Computed values

We ran PBE+U on Sr₂MnVO₅ in Ima2 and found that its net moment is 0.67 μB per atom.

We ran SevenNet-l3i5 (machine-learned potential) on NbRe₃ in Cmmm and found that its volume is 15.7 Å³ per atom.

We ran rev-vdW-DF2 on CdCl2-type NiCl₂ in R3̄m and found that its volume is 19.3 Å³ per atom. When it is measured, the volume is 20.31 Å³/atom (diffraction).

When ordered Hf₀.₅Zr₀.₅Ge in Cmmm (at 5 gigapascals) is calculated with MACE-MPA-0 (machine-learned potential), the volume is 18.3 Å³ per atom.

When TaNbO₅ in Pmn2₁ is calculated with MS2 (remark: doubtful: it includes the strain energy of another functional's geometry), the energy of formation is -2.76 eV per atom.

When ordered Ga₀.₅Al₀.₅As₀.₅Sb₀.₅ in R3m is calculated with PBE+SOC, the mean electron mass is 0.10 electron masses.

We ran PET-OMAD-S (machine-learned potential) on InGa₂SbBi₂ in P3m1 (+0.75% (0001) biaxial strain) and found that its energy relative to the unstrained cell is 0.905 meV/atom and its mean in-plane stress, positive in tension is 0.587 GPa.

When Cd₂PI in P3m1 (-1.6% (0001) biaxial strain) is calculated with DFT (LDA), the calculated band gap is 0.00 eV.

We ran DFT-PBE on magnesite (MgCO3) in R-3c (remark: doubtful: it includes the strain energy of another functional's geometry) and found that its energy of formation is -2.04 eV per atom. Experimentally, it has a formation enthalpy of -1112.9 kJ/mol (298 K).

When 1T-SnSe₂ in P3̄m1 is calculated with DFT (LDA), the volume is 24.7 Å³ per atom. In the lab, SnSe2 (P-3m1) shows a volume of 25.64 Å³/atom (diffraction).

We ran DFT-PBEsol on PbZnSeTe in R3m and found that its density is 7.901 g/cm³, its mean distance to the nearest neighbour is 2.830 Å, its lattice constant a is 4.119 Å, its lattice constant c is 20.56 Å and its mean distance from the Zn site to its 6 nearest neighbours is 2.779 Å.

We ran PET-MAD-S 1.6 (machine-learned potential) on ψ-Au₃In₂ (-2.4% (0001) biaxial strain) and found that its volume is 20.9 Å³ per atom.

When InAlO₃ in P6₃/mmc is calculated with WC, the calculated band gap is 2.27 eV.

We ran PET-MAD-S 1.6 (machine-learned potential) on YAgZnP₂ in P3m1 (in the unit cell of LaAgZnP₂) and found that its elastic constant C44 is 23.44 GPa, its Poisson's ratio (Hill average) is 0.286, its longitudinal speed of sound in a polycrystal is 4.544 km/s, its transverse speed of sound in a polycrystal is 2.487 km/s and its elastic Debye temperature is 299.2 K.

We ran LAK on ordered InP₀.₅As₀.₅ in Ima2 (remark: doubtful: it includes the strain energy of another functional's geometry) and found that its energy relative to the R3m order is -0.404 meV/atom.

We ran DFT-PBEsol on AgIn in C2/m and found that its density of states within about 0.2 eV of the Fermi level is 0.319 states/eV per atom and its mean Fermi velocity is 11.76 10⁵ m/s.

When WCo₃ in Pm3̄m is calculated with PET-OMat-S (machine-learned potential), the volume is 11.6 Å³ per atom. When WCo3 (P63/mmc) is measured, the volume is 11.69 Å³/atom (diffraction).

When Na₂SnMoO₆ in R3̄ is calculated with DFT-PBEsol, the hole mass (harmonic mean over directions) is 3.027 m_e.

When Mg₂HgIn₂Si in Pm is calculated with DFT-PBEsol, the energy of formation is -0.03 eV per atom.

When C15 ScAl₂ in Fd3̄m ([111] axis strained by +1.5%, remaining dimensions unchanged) is calculated with DFT-PBE, the density of states within about 0.2 eV of the Fermi level is 0.613 states/eV per atom, the energy relative to the unstrained cell is 2.031 meV/atom and the uniaxial stress, positive in tension is 2.414 GPa.

When Ru2TaSn in Fm-3m is calculated with MACE-MPA-0 (machine-learned potential) (remark: doubtful: the cell is unstable against strain in DFT), the elastic constant C11 is 163.0 GPa, the elastic constant C12 is 212.5 GPa and the elastic constant C44 is 116.5 GPa.

We ran DFT-PBE on Ru₂CuNi in Pmmm (+3% (001) biaxial strain) and found that its density of states within about 0.2 eV of the Fermi level is 1.177 states/eV per atom and its mean Fermi velocity is 3.265 10⁵ m/s.

We ran CHGNet 0.3.0 (machine-learned potential) on TeMoO₆ in P4/mbm (at 20 gigapascals) and found that its volume is 12.0 Å³ per atom.

We ran DFT-PBE on Pt₃RuGe₂Si₂ in Pm and found that its volume is 15.8 Å³ per atom.

When Ge₂C₃ in R3m is calculated with r2SCAN+rVV10, the density is 5.395 g/cm³, the mean distance to the nearest neighbour is 1.772 Å, the lattice constant a is 2.871 Å, the lattice constant c is 46.91 Å and the mean distance from the Ge site to its first shell of neighbours is 1.983 Å.

We ran PET-OMat-S (machine-learned potential) on Fe₄Co₅Pt in Cmmm (-1% [001] uniaxial strain) and found that its energy relative to the unstrained cell is 0.421 meV/atom and its uniaxial stress, positive in tension is -1.109 GPa.

We ran DFT-r2SCAN on InBSb₂ in P4̄m2 (+1.5% [001] uniaxial strain) and found that its energy relative to the unstrained cell is 1.602 meV/atom and its uniaxial stress, positive in tension is 1.321 GPa.

We ran GFN1-xTB (tight binding) on cubic InP in F4̄3m and found that its volume is 26.7 Å³ per atom. Experimentally, InP (F-43m) has a volume of 25.41 Å³/atom (diffraction).

We ran DFT-PBEsol on ordered Ba₀.₅Ca₀.₅H₂ in Pmn2₁ (remark: doubtful) and found that its lattice constant c is 7.129 Å.

We ran DFT-r2SCAN on CsRbSr2Cl6 in Amm2 and found that its calculated band gap is 6.00 eV.

When a sheet of PtZrSSe3 (+0.75% biaxial strain in its plane) is calculated with HSE06@PBE (remark: doubtful), the ionization potential is 5.89 eV.

When Pt₂RhCu₉ in P4/mmm is calculated with LAK (remark: doubtful: it includes the strain energy of another functional's geometry), the energy of formation is -0.09 eV per atom.